DFT results

Formula; Space group; System; Functional; Atomic volume [A^3/atom]; experimental value
carbon dioxide; P42/mnm; -; PBEsol+D3(BJ); 14; CO2 (Pa-3): volume = 14.82 Å³/atom (150 K, diffraction)
NbSnV2; Ama2; -; PET-MAD-S 1.6 (machine-learned potential); 16; -
K3ErV2O8; P-3m1; -; r2SCAN; 16; volume = 16.26 Å³/atom (293 K, diffraction)
germanium monoselenide; P63/mmc; under 1 GPa pressure; PET-OMat-S (machine-learned potential); 23; GeSe (Pnma) at ambient pressure: volume = 22.91 Å³/atom (diffraction)